Task: estimate the PBE+D3(BJ) result for W₂Se₃S (space group Cm) (-3% biaxial strain in the (100) plane).
Answer: calculated bandgap energy 0.97 eV

In the lab, unstrained GaN (hexagonal, P63mc) shows a band gap of 3.4 eV.
Task: estimate the GW (G0W0 from PBE) result for wurtzite GaN (space group P63mc) (on the lattice of AlN).
Answer: calculated bandgap energy 3.44 eV

Q: What does HSEsol give for a nanosheet of NiO₈I₂?
A: The calculated bandgap energy is 2.93 eV.

In the lab, ZrSe2 (1T, P-3m1) shows a band gap of 1.2 eV.
Q: What does GW (G0W0 from PBE) give for ZrSe2 (space group P42/nmc)?
A: The calculated bandgap energy is 0.94 eV.

Q: What does hybrid DFT (HSE06) give for a sheet of HfTiS2Se2 (+1.5% uniaxial strain along a shortest lattice vector, other dimensions held)?
A: The calculated bandgap energy is 0.95 eV.

Task: estimate the PBE+D3(BJ) result for TaMoSe₄ (space group Cm) (+2% biaxial strain in the (100) plane, other dimensions held).
Answer: calculated bandgap energy 0.00 eV

Task: estimate the DFT (PBE) result for Co₄Pd (space group Cmcm) (-3% uniaxial strain along [100]).
Answer: calculated bandgap energy 0.00 eV

Experimentally, WMoS4 (alloy, P63/mmc) has a band gap of 1.4 eV (photoluminescence at ambient conditions).
Q: What does PBE+D3(BJ) give for WMoS₄ (space group P6̄m2)?
A: The calculated bandgap energy is 0.81 eV.

Q: What does PBE0@PBE give for InGa₃Se₃S (space group P3m1) (+3% shear strain between [11-20] and [0001])?
A: The calculated bandgap energy is 1.95 eV.

Task: estimate the BLYP result for Li2NbSe2 (space group P-4m2) (+1.6% biaxial strain in the (001) plane).
Answer: calculated bandgap energy 0.00 eV

Q: What does hybrid DFT (HSE06) give for Y2Ti2O5Se2 (space group I4/mmm) (at 4 GPa)?
A: The calculated bandgap energy is 1.20 eV.

When Si0.5Ge0.5 (alloy, amorphous) is measured, the optical gap is 1.43 eV (film, hydrogenated a-Si,Ge:H, about 50 at.% Ge, magnetron sputtered, Tauc plot).
Q: What does DFT (PBEsol) give for wurtzite SiGe (-4.5% uniaxial strain along [11-20], other dimensions held)?
A: The calculated bandgap energy is 0.00 eV.

Task: estimate the DFT-LDA result for WMoO₆ (space group P4mm) (remark: doubtful: the gap is so narrow that the bands may be crossed or inverted).
Answer: calculated bandgap energy 0.14 eV

Q: What does DFT (PBE) give for TiSi₆C₇ (space group R3m) (+1.5% biaxial strain in the (0001) plane, other dimensions held)?
A: The calculated bandgap energy is 1.00 eV.

Task: estimate the r2SCAN+rVV10 result for Sc₆BN₇ (space group C2/m).
Answer: calculated bandgap energy 0.48 eV

Q: What does PBE0@PBE give for LiAgF4 (space group P21/c) (+3% uniaxial strain along [100])?
A: The calculated bandgap energy is 4.53 eV.

Task: estimate the r2SCAN+D3(BJ) result for Tl4Ga4S3Se5 (space group P3m1).
Answer: calculated bandgap energy 0.35 eV

Q: What does DFT-LDA give for IrCu2In (space group R3m) (at 2.5 GPa)?
A: The calculated bandgap energy is 0.00 eV.

Q: What does DFT (r2SCAN) give for LaYHf₂O₇ (space group Imma) (+1% biaxial strain in the (100) plane)?
A: The calculated bandgap energy is 4.34 eV.

Experiment gives YTaO4 (P2/c) a band gap of 5.1 eV (powder, absorption edge and luminescence excitation).
Task: estimate the GW (G0W0 from PBE) result for yttrium tantalate (space group I4̄m2).
Answer: calculated bandgap energy 3.94 eV

Q: What does HSE06@PBE give for BaSrZr₂O₆ (space group Amm2) (+0.5% uniaxial strain along [001])?
A: The calculated bandgap energy is 5.15 eV.

Q: What does DFT (PBEsol) give for ScCu2InO4 (space group P2/m)?
A: The calculated bandgap energy is 1.37 eV.

Task: estimate the AM05 result for CoAlO₃ (space group R3̄) (at 9 GPa).
Answer: calculated bandgap energy 1.09 eV

Q: What does PBE0@PBE give for HgZnS₂ (space group P6₃mc) (+2.25% uniaxial strain along [1-100])?
A: The calculated bandgap energy is 2.01 eV.

Q: What does HSE06@PBE give for MgCd₃S₃Se (space group Pm) (on the lattice of MgZn3S3Se)?
A: The calculated bandgap energy is 2.61 eV.

In the lab, WMoS2Se2 (alloy, P63/mmc) shows an optical gap of 1.74 eV (nanostructure, UV-Vis absorbance).
Task: estimate the RPBE result for WMoS₂Se₂ (space group R3m).
Answer: calculated bandgap energy 0.65 eV

Task: estimate the GW (G0W0 from PBE) result for Ba₂SnTiO₆ (space group Amm2) (+1% biaxial strain in the (001) plane, other dimensions held).
Answer: calculated bandgap energy 3.51 eV

As measured, GaP (F-43m) has a band gap of 2.26 eV (cubic, 300 K).
Task: estimate the HSE03 result for zincblende gallium(III) phosphide (space group F4̄3m).
Answer: calculated bandgap energy 2.09 eV

Task: estimate the PBE0@PBE result for scheelite-type NaO₄I (space group I4₁/a).
Answer: calculated bandgap energy 4.68 eV

Q: What does DFT (PBE) give for GeSi2O6 (space group C222) (+2% uniaxial strain along [001])?
A: The calculated bandgap energy is 4.23 eV.

Task: estimate the HSE06@PBE result for Ga₅Al₃Se₆S₂ (space group P3m1) (+1% biaxial strain in the (0001) plane).
Answer: calculated bandgap energy 1.56 eV

Task: estimate the HSE06@PBE result for In₂AlGaN₄ (space group Cm) (-0.5% biaxial strain in the (100) plane).
Answer: calculated bandgap energy 1.94 eV